Computed values

MEAM (force field) predicts that CoFe [R3̄m, no. 166] has a volume of 11.6 Å³ per atom. Measurements on CoFe (Pm-3m) find a volume of 11.66 Å³/atom (diffraction). DFT-PBEsol predicts that titanium orthosilicate [P6₃mc, no. 186] has a lattice constant a of 5.609 Å, a lattice constant c of 9.146 Å, a density of 1.865 g/cm³, a mean distance to the nearest neighbour of 1.662 Å, a shortest distance from O to its first shell of neighbours of 1.634 Å and a longest distance from O to its first shell of neighbours of 1.799 Å. DFT-PBEsol predicts that ZrCo₆Ge₆ [P6/mmm, no. 191] has a formation energy of -0.42 eV per atom. LAK predicts that ScBN₂ [P3m1, no. 156] (in the InBN₂ lattice) (remark: doubtful) has a mean electron effective mass of 0.95 electron masses. DFT-PBE predicts that fcc copper has a density of states within about 0.2 eV of the Fermi level of 0.307 states/eV per atom, a mean Fermi velocity of 10.76 10⁵ m/s, a shear modulus (Hill average) of 52.45 GPa, a Young's modulus (Hill average) of 140.3 GPa, an elastic constant C11 of 180.2 GPa and an elastic constant C12 of 125.9 GPa. In experiments on Cu (Fm-3m), the shear modulus is 48.3 GPa (293 K, isotropic aggregate), the Young's modulus is 125 GPa (annealed), the C11 is 168.4 GPa (fcc) and the C12 is 121 GPa (single crystal, 300 K). DFT-PBE gives cubic hafnia [Fm3̄m, no. 225] a volume of 10.8 Å³ per atom. In experiments on HfO2 (Fm-3m), the volume is 11.15 Å³/atom (diffraction). PET-OMat-S (machine-learned potential) predicts that Ni₂CuIn [Amm2, no. 38] has a shear modulus (Hill average) of 47.64 GPa and a Young's modulus (Hill average) of 128.4 GPa. DFT-PBEsol predicts that KNaSbNbO6 [F-43m] (+3% biaxial strain in the (110) plane, other dimensions held) (remark: doubtful) has a hole mass (harmonic mean over directions) of 1.505 m_e. MACE-MPA-0 (machine-learned potential) gives cubic lead hafnate a shear modulus (Hill average) of 86.55 GPa, a Young's modulus (Hill average) of 222.4 GPa, an elastic constant C11 of 318.5 GPa, an elastic constant C12 of 99.31 GPa, an elastic constant C44 of 73.87 GPa and a Poisson's ratio (Hill average) of 0.285. PBE+D3(BJ) predicts that PtTe [R3̄m, no. 166] has a calculated band gap of 0.00 eV. Experiment gives it a band gap of 0 eV (a metal, no gap). MACE-MPA-0 (machine-learned potential) gives Mg2SnSiN4 [Aem2] a formation energy of -0.74 eV per atom. HSE06+D3(BJ) gives SnSiO₄ [F4̄3m, no. 216] a calculated band gap of 4.85 eV. DFT-PBEsol predicts that CuGaW2O8 [C2/c] (+2% biaxial strain in the (100) plane, other dimensions held) (remark: doubtful) has a mean electron effective mass of 1.98 electron masses. DFT (r2SCAN) gives HfZrSi₃Ge [Cm, no. 8] a density of 7.009 g/cm³, a mean distance to the nearest neighbour of 2.579 Å, a lattice constant a of 7.405 Å, a lattice constant b of 7.349 Å, a lattice constant c of 7.656 Å and a β of the conventional cell of 104.0 °. GFN1-xTB (tight binding) predicts that SC16 aluminum arsenide has a Vickers hardness (empirical estimate) of 5.366 GPa, a longitudinal speed of sound in a polycrystal of 5.121 km/s, a transverse speed of sound in a polycrystal of 2.854 km/s and an elastic Debye temperature of 352.1 K. Experiment gives AlAs (F-43m) a Knoop hardness of 490 kgf/mm² and a longitudinal speed of sound of 5.7 km/s (approximate, derived from GaAs/AlAs superlattice line frequencies with elastic model, along growth axis, Raman folded acoustic phonons). Experiment gives AlAs (sphalerite, F-43m) a Debye temperature of 417 K. SevenNet-l3i5 (machine-learned potential) predicts that Pb3SnO [Pm-3m] has a volume of 27.3 Å³ per atom. DFT-PBEsol gives Sc₄InN₅ [R3̄m, no. 166] a calculated band gap of 0.42 eV. PET-OMat-S (machine-learned potential) predicts that TiVSi [R3m, no. 160] has a formation energy of -0.09 eV per atom. DFT-PBEsol predicts that TlGaSeTe [Fmmm, no. 69] ([100] axis strained uniaxially by -1.6%) has a longest distance from Se to its first shell of neighbours of 2.453 Å and a mean transverse strain of 0.457 %. PET-OMat-S (machine-learned potential) predicts that PtPdSi2 [P21/m] (-1% biaxial strain in the (010) plane) has a lowest optical phonon at the zone centre (negative if imaginary) of 44.07 cm⁻¹. DFT-PBE predicts that antifluorite magnesium germanide (3 GPa) has a volume of 21.7 Å³ per atom. vdW-DF-C09 predicts that LuKTe₂ [I4/mcm, no. 140] has a hole mass (harmonic mean over directions) of 0.829 m_e. DFT (r2SCAN) predicts that HfTa3C4 [Pm-3m] (at 2.5 GPa) (remark: without LO-TO splitting) has a highest zone-center phonon frequency of 663 cm⁻¹. DFT-PBEsol predicts that BeSnAs₂ [R3m, no. 160] (remark: doubtful: the gap is so narrow that the bands may be crossed or inverted) has a calculated smallest direct gap of 0.134 eV.